DFT results

According to PBE, the (110) surface of NiSi2 in Fm-3m (9.6 Å film) has a density of electronic states g(E) within roughly 0.2 eV on either side of the Fermi level of 0.336 states/eV per atom.
At the PBE level, AuCu3Sn4 in P-3m1 shows a density of electronic states g(E) within roughly 0.2 eV on either side of the Fermi level of 0.350 states/eV per atom.
At the LDA level, gamma′-Co3Ta shows a density of electronic states g(E) within roughly 0.2 eV on either side of the Fermi level of 1.037 states/eV per atom and an average electron speed at the Fermi level of 2.526 10⁵ m/s.
According to vdW-DF-C09, a 2D form of CdI2-type VTe2 (2-layer) has a density of electronic states g(E) within roughly 0.2 eV on either side of the Fermi level of 0.778 states/eV per atom, a spin polarization near the Fermi level of 44.49 % and a maximum atom-resolved spin moment of 1.128 Bohr magnetons.
At the PW91 level, the (100) face of Al5Ag in C2/m, no. 12 (d_slab = 14.1 Å) (remark: doubtful) shows a density of electronic states g(E) within roughly 0.2 eV on either side of the Fermi level of 0.390 states/eV per atom.
At the PBEsol level, the (100) surface of Ag2In5 in C2/m (10.0 Å film) (remark: doubtful: the cells may differ in a second way, such as a distortion that only some of them made, so their differences needn't come from the stated change) shows a density of electronic states g(E) within roughly 0.2 eV on either side of the Fermi level of 0.432 states/eV per atom.
At the r2SCAN+rVV10 level, the (110) face of B2 AgSc (d_slab = 9.6 Å) shows a density of electronic states g(E) within roughly 0.2 eV on either side of the Fermi level of 0.935 states/eV per atom.
According to PBEsol, the (10-10) face of Bi2YLi3 in P-3m1, no. 164 (d_slab = 4.0 Å) (remark: doubtful) has a density of electronic states g(E) within roughly 0.2 eV on either side of the Fermi level of 0.376 states/eV per atom.
At the optB86b-vdW level, the (0001) face of YLa3 in P6_3/mmc, no. 194 (d_slab = 6.0 Å) shows a density of electronic states g(E) within roughly 0.2 eV on either side of the Fermi level of 1.856 states/eV per atom.
At the revPBE level, the (110) face of HfTi2CN2 in I4/mmm, no. 139 (d_slab = 8.9 Å) shows a density of electronic states g(E) within roughly 0.2 eV on either side of the Fermi level of 0.309 states/eV per atom.
According to PW91, the (101) face of Ru2LaP2 in I4/mmm, no. 139 (d_slab = 11.4 Å) has a density of electronic states g(E) within roughly 0.2 eV on either side of the Fermi level of 0.678 states/eV per atom.
At the PBE level, the (001) surface of C54 TiGe2 in Fddd (4.4 Å film) shows a density of electronic states g(E) within roughly 0.2 eV on either side of the Fermi level of 0.645 states/eV per atom.
According to PBEsol, the (110) face of fct PtCo (d_slab = 7.5 Å) has a density of electronic states g(E) within roughly 0.2 eV on either side of the Fermi level of 1.450 states/eV per atom, a spin polarization near the Fermi level of -63.79 % and a maximum atom-resolved spin moment of 1.994 Bohr magnetons.
At the PBE+D3 level, the (11-20) surface of CSi3 in R3m (5.1 Å film) shows a density of electronic states g(E) within roughly 0.2 eV on either side of the Fermi level of 0.386 states/eV per atom.
At the LDA level, GeSe2 in P-3m1, no. 164 shows a density of electronic states g(E) within roughly 0.2 eV on either side of the Fermi level of 0.336 states/eV per atom and an average electron speed at the Fermi level of 3.509 10⁵ m/s.
According to PBEsol, LaMn2Si2 in I4/mmm has a density of electronic states g(E) within roughly 0.2 eV on either side of the Fermi level of 0.598 states/eV per atom, a spin polarization near the Fermi level of -3.31 % and a maximum atom-resolved spin moment of 1.762 Bohr magnetons. In the lab, it shows an ordered moment of 2.4 μB (for Mn, 2 K, neutron diffraction).
According to PBE, Pb3NiP4 in I-42m, no. 121 has a density of electronic states g(E) within roughly 0.2 eV on either side of the Fermi level of 0.287 states/eV per atom, a shear modulus (VRH average) of 20.21 GPa, a Hill-averaged Young's modulus of 53.73 GPa, an elastic constant C11 of 70.16 GPa, an elastic constant C12 of 43.09 GPa and an elastic constant C13 of 43.67 GPa.
At the LDA level, PtSTe in P3m1, no. 156 shows a density of electronic states g(E) within roughly 0.2 eV on either side of the Fermi level of 0.271 states/eV per atom and an average electron speed at the Fermi level of 5.015 10⁵ m/s.
According to PBE+D3(BJ), a 2D form of SnHgSe3 in P3m1, no. 156 (3-layer) has a density of electronic states g(E) within roughly 0.2 eV on either side of the Fermi level of 0.463 states/eV per atom.
According to WC, AgCo in R-3m, no. 166 has a density of electronic states g(E) within roughly 0.2 eV on either side of the Fermi level of 1.084 states/eV per atom, an average electron speed at the Fermi level of 3.275 10⁵ m/s, a spin polarization near the Fermi level of -74.02 % and a maximum atom-resolved spin moment of 1.811 Bohr magnetons.
According to PBE, a (001) slab of CrB (~7 Å thick, outermost Cr replaced by Fe) has a density of electronic states g(E) within roughly 0.2 eV on either side of the Fermi level of 0.686 states/eV per atom, a spin polarization near the Fermi level of -32.40 % and a maximum atom-resolved spin moment of 1.822 Bohr magnetons.
According to PBEsol, the (111) surface of Nb in Im-3m (17.9 Å film) (remark: doubtful) has a density of electronic states g(E) within roughly 0.2 eV on either side of the Fermi level of 1.360 states/eV per atom.
At the PBE level, the (010) face of NiPdCoFe3 in Amm2, no. 38 (d_slab = 3.7 Å) shows a density of electronic states g(E) within roughly 0.2 eV on either side of the Fermi level of 1.050 states/eV per atom, a spin polarization near the Fermi level of -70.96 % and a maximum atom-resolved spin moment of 2.977 Bohr magnetons.
At the WC level, the (0001) face of CuAu2 in P-3m1, no. 164 (d_slab = 6.7 Å) (remark: doubtful) shows a density of electronic states g(E) within roughly 0.2 eV on either side of the Fermi level of 0.332 states/eV per atom.
According to optB88-vdW, BaCu2As2 in I4/mmm has a density of electronic states g(E) within roughly 0.2 eV on either side of the Fermi level of 0.471 states/eV per atom.
At the PBEsol level, the (001) face of SnHf in P2_13, no. 198 (d_slab = 5.6 Å) shows a density of electronic states g(E) within roughly 0.2 eV on either side of the Fermi level of 0.524 states/eV per atom.
At the PBEsol level, the (110) face of AlZnMn2 in P4/mmm, no. 123 (d_slab = 5.7 Å) shows a density of electronic states g(E) within roughly 0.2 eV on either side of the Fermi level of 0.803 states/eV per atom, a spin polarization near the Fermi level of -27.63 % and a maximum atom-resolved spin moment of 3.070 Bohr magnetons.
At the PBEsol level, the (010) face of β-WP2 (d_slab = 5.6 Å) shows a density of electronic states g(E) within roughly 0.2 eV on either side of the Fermi level of 0.799 states/eV per atom.
At the PBE+D3(BJ) level, a 2D form of VHf2S4Se2 in Cm, no. 8 (1-layer) shows a density of electronic states g(E) within roughly 0.2 eV on either side of the Fermi level of 0.500 states/eV per atom, a spin polarization near the Fermi level of 86.79 % and a maximum atom-resolved spin moment of 1.091 Bohr magnetons.
According to PBE, a (110) slab of NbC (~13 Å thick, outermost Nb replaced by V) has a density of electronic states g(E) within roughly 0.2 eV on either side of the Fermi level of 0.517 states/eV per atom.
At the PBEsol level, the (11-20) face of ordered Sn1.5Ge0.5C in P3m1, no. 156 (d_slab = 5.7 Å) shows a density of electronic states g(E) within roughly 0.2 eV on either side of the Fermi level of 0.403 states/eV per atom.
According to r²SCAN, the (010) face of SnCu2Ag in P2_1/m, no. 11 (d_slab = 6.5 Å) has a density of electronic states g(E) within roughly 0.2 eV on either side of the Fermi level of 0.311 states/eV per atom.